With r²SCAN, we obtain for a random alloy of TeO1.875S0.125 (P41212) a mean atomic volume of 16.0 Å³/atom.
With r²SCAN, we obtain for celestine (SrSO4) (Pnma) a mean atomic volume of 12.8 Å³/atom. Experiment gives it a volume of 12.79 Å³/atom (diffraction).
Calculations on SrMoO$_3$ (P4/mmm, no. 123) with r²SCAN+U yield a mean atomic volume of 12.9 Å³/atom.
With r²SCAN, we obtain for MgZnSi$_2$As$_4$ (I$\bar{4}$, no. 82) a mean atomic volume of 22.4 Å³/atom.
With r²SCAN, we obtain for a random alloy of Ti2AlC0.75N0.25 (P63/mmc) a mean atomic volume of 13.7 Å³/atom.
Calculations on a random alloy of Y0.25Sn0.75MgCu4 (F-43m) with r²SCAN yield a mean atomic volume of 14.6 Å³/atom.
Calculations on Pb15TiO17 (Pmm2) with r²SCAN+rVV10 yield a mean atomic volume of 18.6 Å³/atom.
With r²SCAN+rVV10, we obtain for CuTe (P4/nmm) a mean atomic volume of 22.7 Å³/atom. In experiments on CuTe (Pmmn), the volume is 21.37 Å³/atom (diffraction).
Calculations on C$_{22}$H$_{24}$Er$_2$O$_{16}$ (P$\bar{1}$, no. 2) with r²SCAN+rVV10 yield a mean atomic volume of 9.5 Å³/atom.
With r²SCAN+rVV10, we obtain for a random alloy of Hf$_{0.952}$Co$_{0.048}$Se$_2$ (P$\bar{3}$m1, no. 164) a mean atomic volume of 24.8 Å³/atom.
With r²SCAN, we obtain for a random alloy of V$_3$Ge$_{0.25}$Al$_{0.75}$ (Pm$\bar{3}$n, no. 223) a mean atomic volume of 13.8 Å³/atom.
With r²SCAN, we obtain for a random alloy of SrAgRhGe$_2$ (I4/mmm, no. 139) a mean atomic volume of 20.2 Å³/atom.
With r²SCAN, we obtain for a random alloy of Zr$_{0.25}$Hf$_{0.75}$CuSi$_2$ (P4/nmm, no. 129) a mean atomic volume of 15.2 Å³/atom.
With r²SCAN, we obtain for a random alloy of Zr$_5$Si$_{1.5}$Ir$_{1.5}$ (P6$_3$/mcm, no. 193) a mean atomic volume of 19.5 Å³/atom.
With r²SCAN+rVV10, we obtain for Nd$_2$BiN (P4/nmm, no. 129) a mean atomic volume of 25.9 Å³/atom.
With r²SCAN, we obtain for ScTi$_9$N$_9$ (P$\bar{1}$, no. 2) a mean atomic volume of 10.1 Å³/atom.
Calculations on CuPS$_3$ (P4$_2$/mnm, no. 136) with r²SCAN yield a mean atomic volume of 21.1 Å³/atom.
Calculations on a random alloy of Co0.492Pt0.508 (Fm-3m) with r²SCAN yield a mean atomic volume of 13.4 Å³/atom.
Calculations on a random alloy of La0.75Sc0.25VO4 (I41/amd) with r²SCAN yield a mean atomic volume of 14.3 Å³/atom.
Calculations on V$_7$S$_{12}$ (C2/m, no. 12) with r²SCAN+rVV10 yield a mean atomic volume of 16.7 Å³/atom.
Calculations on a random alloy of Cu$_2$Zn$_{0.083}$Mg$_{0.917}$SiSe$_4$ (Pmn2$_1$, no. 31) with r²SCAN yield a mean atomic volume of 21.9 Å³/atom.
Calculations on a random alloy of MoTe1.933O0.067 (P63/mmc) with r²SCAN+rVV10 yield a mean atomic volume of 25.4 Å³/atom.
With r²SCAN, we obtain for a random alloy of (W$_{0.75}$Ta$_{0.25}$)$_2$B (I4/mcm, no. 140) (remark: The cell didn't keep the structure that is given, since the atoms of one kind of site moved 0.16 Å together, so its values are those of a distorted form) a mean atomic volume of 12.6 Å³/atom.
Calculations on Ni$_3$Pb$_2$S$_2$ (R$\bar{3}$m, no. 166) with r²SCAN yield a mean atomic volume of 17.8 Å³/atom. As measured, it has a volume of 17.51 Å³/atom (diffraction).
With r²SCAN, we obtain for a random alloy of Cu$_2$CdSnSeS$_3$ (I$\bar{4}$2m, no. 121) a mean atomic volume of 22.0 Å³/atom.
Calculations on a random alloy of B$_{0.946}$Al$_{0.054}$N (P6$_3$/mmc, no. 194) with r²SCAN+rVV10 (remark: The cell didn't keep the structure that is given, since its atoms moved up to 1.0 Å from their sites, so its values are those of a distorted form) yield a mean atomic volume of 9.0 Å³/atom.
Calculations on CrMoTe$_4$ (P1, no. 1) with r²SCAN+rVV10 yield a mean atomic volume of 26.1 Å³/atom.
With r²SCAN, we obtain for Bi5Ir2O12 (C2/m) a mean atomic volume of 14.5 Å³/atom.
Calculations on KVO2(SO4)·3H2O (P21) with r²SCAN yield a mean atomic volume of 10.4 Å³/atom.
Calculations on La$_6$ZnGe$_2$S$_{14}$ (P3, no. 143) with r²SCAN yield a mean atomic volume of 23.7 Å³/atom.
Calculations on a random alloy of Hf$_{1.5}$Ti$_{1.5}$Ni$_{20}$B$_6$ (Fm$\bar{3}$m, no. 225) with r²SCAN yield a mean atomic volume of 10.0 Å³/atom.
Calculations on CaS$_2$O$_6$ (R3, no. 146) with r²SCAN+rVV10 yield a mean atomic volume of 16.6 Å³/atom.